Simulation summary

h-boron nitride, -1.6% [11-20] uniaxial strain; GFN1-xTB (tight binding) (remark: without LO-TO splitting); highest optical phonon frequency at Γ: 1299 cm^-1; vs experimental value: unstrained BN (hexagonal, AA' stacking, P63/mmc): highest zone-centre phonon = 1366 cm⁻¹ (Raman spectroscopy)
K$_{2}$SrMn$_{2}$F$_{8}$ (potassium strontium manganese fluoride) (R-3m); PBE+U; calculated band gap on the k-point mesh, which may exceed the true gap (0 if below 0.1 eV): 3.55 eV
ordered CsI$_{0.75}$Br$_{0.25}$ (Im-3m), P = 3 GPa; GGA-PBE; lattice constant a: 8.677 Å; mass per unit volume: 5.044 g cm⁻³; mean nearest-neighbor separation: 3.757 Å; d$_{min}$(Br–first shell): 3.757 Å; d$_{max}$ from Br to its first coordination shell: 3.757 Å; volumetric change: -16.68 %
W$_{2}$Nb$_{2}$As$_{3}$P$_{5}$ (Cm); TPSS (remark: doubtful: it includes the strain energy of another functional's geometry); formation energy per atom: -0.43 eV/atom